InCo2B2 (space group Cmmm); PBEsol; B_0: 196 GPa
InGa2Al3Se3S3 (space group P31m); PET-MAD-S 1.6+D3(BJ) (machine-learned potential); B_0: 32 GPa
Ga4As2PSb (space group I-4); PET-OMat-S (machine-learned potential); B_0: 58 GPa
MoPd8 (space group I4/mmm); PBEsol; B_0: 218 GPa
Y2O2IBr (space group C2/m); MACE-MPA-0+D3(BJ) (machine-learned potential); B_0: 32 GPa
SnSrBr6 (space group Fm-3m); PBEsol; B_0: 20 GPa
MoB2 (molybdenum diboride) (space group Pmmn); HSE06; B_0: 311 GPa [lab value: MoB2 (R-3m): bulk modulus 314 GPa (powder, synchrotron XRD in diamond anvil cell to 24.1 GPa)]
ZrGe (space group Cmcm); PBEsol; B_0: 135 GPa
ScRhNiLi (space group F-43m); PET-OMat-S (machine-learned potential); B_0: 103 GPa
HfMgNa2Te4 (space group P2/m); PBEsol; B_0: 34 GPa
Sr5TeS3Se (space group Cm); SevenNet-0 (machine-learned potential); B_0: 42 GPa
CuIrLaCa (space group Amm2); MACE-MPA-0 (machine-learned potential); B_0: 57 GPa
HfZrMoNi (space group P4mm); PBEsol; B_0: 159 GPa
InAgTeSe (space group P1); PET-OMAD-S (machine-learned potential); B_0: 60 GPa
Ta3Cr2MoCo3Pt3 (space group P-1); PBEsol; B_0: 255 GPa
Al3Cu2PtZr3 (space group P-62m); MACE-MPA-0 (machine-learned potential); B_0: 115 GPa
TiCsFrCl6 (space group F-43m); PET-MAD-S 1.6+D3(BJ) (machine-learned potential); B_0: 19 GPa
AlIrMnTa (space group F-43m); PBEsol; B_0: 255 GPa
Sc2RuIr (space group P4/mmm); PET-OMAD-S (machine-learned potential); B_0: 152 GPa
PbSi4C5 (space group P3m1); PBEsol; B_0: 187 GPa
Ni2RuY3 (space group P4/mmm); MACE-MPA-0 (machine-learned potential); B_0: 87 GPa
PdAs2 (space group Pnnm); PET-MAD-S 1.6 (machine-learned potential); B_0: 109 GPa
Ga4P2AsSb (space group P-42m); PBEsol; B_0: 71 GPa
Cu2HgI4 (copper mercury iodide) (space group P-42m); PET-OMAD-S (machine-learned potential); B_0: 22 GPa